{"compound": "HfNbN2", "space_group": "Pmmn", "method": "PET-MAD-S 1.6 (machine-learned potential)", "energy difference ΔE with respect to the P-6m2 ordered configuration [meV/atom]": -8.851}
{"compound": "Hf2S2SeTe", "space_group": "Cm", "method": "revTPSS", "remark": "doubtful: it includes the strain energy of another functional's geometry", "heat of formation [eV per atom]": -1.34}
{"compound": "Na6CS", "space_group": "P-6m2", "method": "PBE+D3(BJ)", "density of states within about 0.2 eV of the Fermi energy [states/eV per atom]": 0.224}
{"compound": "NaH", "space_group": "Fm-3m", "method": "PBE", "remark": "doubtful; without LO-TO splitting", "maximum zone-center phonon frequency (no LO-TO splitting) [cm-1]": 535, "lab value": "highest zone-centre phonon 500.3 cm⁻¹ (powder, zone-centre TO phonon)"}
{"compound": "ordered MoS1.5Te0.5", "space_group": "P3m1", "method": "PBE+D3(BJ)", "cell parameter a [Å]": 3.232, "unit-cell edge length c [Å]": 12.47, "D_calc [g/cm3]": 6.120, "mean nearest-neighbour distance [Å]": 2.459}
{"compound": "TaCoNi8Al2", "space_group": "P4/mmm", "method": "PBE", "net magnetization [μB/atom]": 0.11}
{"compound": "NiCuCd4", "space_group": "P6_222", "method": "PBE", "cell parameter a [Å]": 5.299, "unit-cell edge length c [Å]": 13.66}
{"compound": "TmLa6VNi2", "space_group": "P4/mbm", "method": "PBE", "heat of formation [eV per atom]": -0.07}
{"compound": "AgZrS2", "space_group": "R3m", "method": "PET-OMat-S (machine-learned potential)", "lowest zone-center optical phonon frequency (negative if imaginary) [cm-1]": 33.74}
{"compound": "Ta3CN2", "space_group": "Amm2", "system": "-1% equibiaxial strain in (001)", "method": "PBE", "cell volume per atom [Å^3/atom]": 11.6}
{"compound": "FeCoPt", "space_group": "Imm2", "method": "SevenNet-l3i5 (machine-learned potential)", "remark": "doubtful: it relaxed to a cell whose proportions differ from the given one's by over 8%", "GH [GPa]": 47.81, "Young's modulus (Voigt–Reuss–Hill average) [GPa]": 132.9, "νH": 0.390, "polycrystalline P-wave velocity [km/s]": 4.455, "polycrystalline transverse sound velocity [km/s]": 1.890, "θD from elastic constants [K]": 271.8}
{"compound": "ordered Ge0.2Si0.8", "space_group": "R3m", "system": "uniaxial strain ε = +3% along [11-20]", "method": "PBEsol", "cell parameter a [Å]": 3.878, "unit-cell edge length c [Å]": 47.14, "D_calc [g/cm3]": 2.947, "mean nearest-neighbour distance [Å]": 2.360, "minimum first-shell distance around Si [Å]": 2.348, "maximum first-shell bond length around silicon [Å]": 2.406}